Calculated properties

Compound	Space group	Case	Functional	Result	measured
CuI₂ (copper(II) iodide)	P-3m1	-	r2SCAN+rVV10	maximum magnetic moment on an individual atom 0.35 μ_B; saturation magnetisation μ_0M_s 0.13 T; absolute spin polarisation at the Fermi level 92 %; energy gain of the FM state over the most stable alternative spin configuration 4 meV per magnetic atom	-
AgAsO₃	R-3	-	r2SCAN	Debye sound velocity 2.21 km s⁻¹; maximum sound velocity over all directions 6.34 km s⁻¹; minimum sound velocity over all directions 1.07 km s⁻¹; characteristic acoustic impedance of the polycrystalline material 33.1 MRayl; minimum lattice thermal conductivity at 300 K (Cahill model) 0.91 W m⁻¹ K⁻¹	-
EuB₂O₃F₂	P31m	-	a learned potential, harmonic, on a structure that the potential relaxed and DFT didn't	wavenumber of the lowest-lying q = 0 optical phonon computed with an ML potential (negative for an unstable mode) 122 cm⁻¹; highest Γ-point phonon frequency without LO-TO splitting (machine-learning potential) 1081 cm⁻¹; lowest phonon frequency at cell-doubling wavevectors from a machine-learning potential (negative if imaginary) 80 cm⁻¹; imaginary soft-mode frequency from an ML potential (most negative value, 0 if none) 0 cm⁻¹; upper limit of the phonon spectrum predicted by an ML potential 1261 cm⁻¹; ⟨ωph⟩ (ML potential) 542 cm⁻¹	-
Mn₃Lu₂O₆	P-1	-	r2SCAN+U	heat of formation -2.77 eV/atom	-
LiAgS	Fddd	-	r2SCAN+rVV10	heat of formation -0.78 eV/atom	-
Rh₇Lu₄Ge₆	Im-3m	-	PBE	net spin moment 0.00 μ_B/atom	-
CsCl-type TlBr	Pm-3m	-	AFQMC on cohesion (against r2SCAN+rVV10)	AFQMC correction to E_coh -0.03 eV/atom	-
Ca(O₂)₂ (calcium superoxide)	Cmmm	-	r2SCAN	maximum magnetic moment on an individual atom 0.32 μ_B; saturation magnetisation μ_0M_s 0.00 T; energy gain of the FM state over the most stable alternative spin configuration -13 meV per magnetic atom	-
RbNaP2O6	P1	-	r2SCAN	net spin moment 0.00 μ_B/atom	-
SnHg₂CuPd₄	Cmmm	-	r2SCAN	cell volume per atom 16.6 A^3/atom	-
Li₂CuO₂ (lithium cuprate)	Immm	-	HSE06	calculated band-gap energy 3.49 eV	-
Re3P	C2/m	-	PBE	K0 261 GPa	-
Cu₃AgI₄	P-43m	-	r2SCAN+rVV10	heat of formation -0.17 eV/atom	-
LaCoO3	P-1	-	HSE06	cell volume per atom 11.3 A^3/atom	LaCoO3 (Pm-3m): volume = 11.15 Å³/atom (diffraction)
NaB₂F₇	P2₁	-	PBE	cell volume per atom 16.6 A^3/atom	-
CuMn₂Ge	P4/mmm	-	r2SCAN	transport spin polarization for the optimal current direction 28 %; max. AM spin splitting 1.15 eV; mean altermagnetic spin-splitting energy ⟨ΔE⟩ 0.294 eV; energy gain of the most stable altermagnetic configuration over the lowest non-altermagnetic one 30.7 meV per magnetic atom	-
PtBaSi₃	I4mm	-	r2SCAN+rVV10	net spin moment 0.00 μ_B/atom	-
PbNaCs₂F₆	Fm-3m	-	r2SCAN+U	cell volume per atom 18.9 A^3/atom	-
Zn₇Ag₂Ca₉	Pmmm	-	r2SCAN	cell volume per atom 28.6 A^3/atom	-
LaAuBi2	P4/nmm	-	r2SCAN+rVV10	net spin moment 0.00 μ_B/atom	-
AlVHf	R-3m	nonmagnetic calculation	r2SCAN	ρ_calc 8.44 g/cc; E_coh 5.17 eV/atom; density of states at the Fermi level 0.868 per eV per atom	-
NH₄Cl (ammonium chloride)	P4/nmm	-	PBE	cell volume per atom 11.1 A^3/atom	-
NiRb₂As₂	Pnma	-	HSE06	calculated band-gap energy 1.70 eV	-
Sn₂Bi₂Se₂S₃	Pnma	-	r2SCAN+rVV10	net spin moment 0.00 μ_B/atom	-